First-principles data

- ZrTiZn4 (F-43m), +2.25% biaxial strain in the (001) plane: BEEF-vdW atomic volume 16.8 Å3/atom
- tetragonal CaWO4: optB88-vdW ΔHf -3.02 eV per atom; vs expt.: formation enthalpy = -1645.2 kJ/mol (single crystal, 298 K)
- ordered Mg0.25Cd0.5Hg0.25Te (#111), under 2 GPa pressure: SG4 atomic volume 32.5 Å3/atom
- yellow HgI2 (#36): r²SCAN+D3(BJ) (remark: without LO-TO splitting) ω_max(Γ) 198 cm-1; vs expt.: HgI2 (red, P42/nmc): highest zone-centre phonon = 144 cm⁻¹ (single crystal, B1g mode; some weaker modes not observed, Raman)
- Ge13C (#119): PET-OMAD-S (machine-learned potential) (remark: without LO-TO splitting) ω_max(Γ) 474 cm-1
- YAlSe3 (R3m): HSE06+D3 calculated minimum vertical band gap 2.816 eV
- Y2SiSe (#123): r²SCAN density of electronic states g(E) within roughly 0.2 eV on either side of the Fermi level 0.180 states/eV per atom, ⟨vF⟩ 5.687 10⁵ m/s
- Hf2Si3C4Ge (R3m), at 6 GPa: r²SCAN atomic volume 13.9 Å3/atom
- Cd5MgS4Te2 (P3m1): HSE ΔHf -0.81 eV per atom
- ordered ZnSnAs1.5Sb0.5 (#5), -2.4% biaxial (001) strain at constant perpendicular cell length: SG4 (remark: without LO-TO splitting) ω_max(Γ) 259 cm-1
- BaAgGa3 (#107): GGA-PBEsol length of lattice vector a 4.496 angstrom, cell parameter along the c axis 11.00 angstrom, density ρ 6.786 g/cm^3, mean nearest-neighbour (NN) spacing 2.798 angstrom
- Hf2TiSb (#123): GGA-PBEsol C12 118.8 GPa, C13 78.32 GPa, C33 215.8 GPa, C44 68.22 GPa, maximum spin magnetic moment on a single atom 0.091 μ_B, directionally averaged bare plasma frequency 3.458 eV
- NbMoS3Se (P3m1), -0.75% uniaxial strain along [11-20]: GFN1-xTB (tight binding) (remark: doubtful: it relaxed to a cell whose proportions differ from the given one's by over 8%) atomic volume 17.2 Å3/atom
- Pb4SnSe5 (#12): PET-MAD-S 1.6 (machine-learned potential) bulk modulus K 48 GPa
- zinc-blende GaN (F-43m): HSE calculated E_gap 3.00 eV; vs expt.: band gap = 3.3 eV (zincblende, low temperature)
- Mg3MnFe2Pt6 (#65): GGA-PBEsol (remark: not the ground state; doubtful: it relaxed to a cell whose proportions differ from the given one's by over 8%) excess enthalpy over a mechanical mixture of P4/mmm MgFePt2 and P4/mmm MgMnPt2 7.162 meV per atom, Poisson's ratio νH in the Hill approximation 0.302, polycrystalline P-wave velocity 4.434 km s⁻¹, transverse wave speed cT in a polycrystalline solid 2.362 km s⁻¹, elastic Debye temperature θD 322.0 K
- Sc2S2Te (#71), +4.5% biaxial (100) strain at constant perpendicular cell length: r²SCAN (remark: without LO-TO splitting) ω_max(Γ) 281 cm-1
- La2Al2O2Se3S (#26): HSE calculated minimum vertical band gap 2.498 eV
- Cs2SF4Cl2 (#87): PBEsol+D3(BJ) mean clamped-ion dielectric constant 2.525, isotropically averaged refractive index n(λ → ∞) 1.589, birefringence (ne − no) 0.192
- Ta2AlC (#160), lattice fixed to that of Ta2InC: GGA-PBEsol lowest zone-center optical phonon frequency (negative if imaginary) 124.9 cm-1
- YScIn2N4 (#12), biaxial ε∥ = +2.4%, (001) plane: r²SCAN first-shell In bond distance (max.) 2.464 angstrom, ε⊥ (normal to the (001) plane) -1.893 %
- Ni2SiO4 spinel: GGA-PBEsol (remark: without LO-TO splitting) ω_max(Γ) 793 cm-1; vs expt.: highest zone-centre phonon = 849 cm⁻¹ (spinel, Raman)
- Ni5Ge (Cmmm): SevenNet-l3i5 (machine-learned potential) lowest zone-center optical phonon frequency (negative if imaginary) 140.0 cm-1
- CdCo2P2 (#139), biaxial ε∥ = +1.5%, (100) plane: HSE atomic volume 13.1 Å3/atom
- Ca2Pt5AuAl4 (#65), uniaxial strain ε = -0.75% along [001]: GGA-PBEsol first-shell Au bond distance (max.) 2.798 angstrom, mean lateral strain ε_lat 0.231 %
- beta1-Cu3Al: GGA-PBEsol density of electronic states g(E) within roughly 0.2 eV on either side of the Fermi level 0.264 states/eV per atom, ⟨vF⟩ 11.87 10⁵ m/s, Voigt–Reuss–Hill shear modulus 39.05 GPa, Young's modulus (Voigt–Reuss–Hill average) 108.0 GPa, C11 158.1 GPa, C12 152.0 GPa; vs expt.: Cu3Al (bcc, Im-3m): Young's modulus = 81.4 GPa (polycrystal, 873 K)
- CoIrAg (#107): PET-OMat-S (machine-learned potential) (remark: without LO-TO splitting) ω_max(Γ) 239 cm-1
- Ba2LaNbO6 (#87): MN12-SX calculated E_gap 4.80 eV
- ordered K0.75Rb0.25F (#65): r²SCAN+D4 (remark: doubtful) hole conductivity effective mass (directional harmonic mean) 3.187 mₑ
- Cs2SrRuO6 (Fm-3m): HSE ΔHf -1.26 eV per atom
- La8AgAuAl2 (#139), +4.5% shear deformation between [100] and [001]: GGA-PBEsol (remark: without LO-TO splitting) ω_max(Γ) 226 cm-1
- Mg2LaZn2 (#139), biaxial ε∥ = -2%, (110) plane: HSE density of electronic states g(E) within roughly 0.2 eV on either side of the Fermi level 0.651 states/eV per atom, E_strain 6.485 meV per atom, average in-plane stress (tensile positive) -2.282 GPa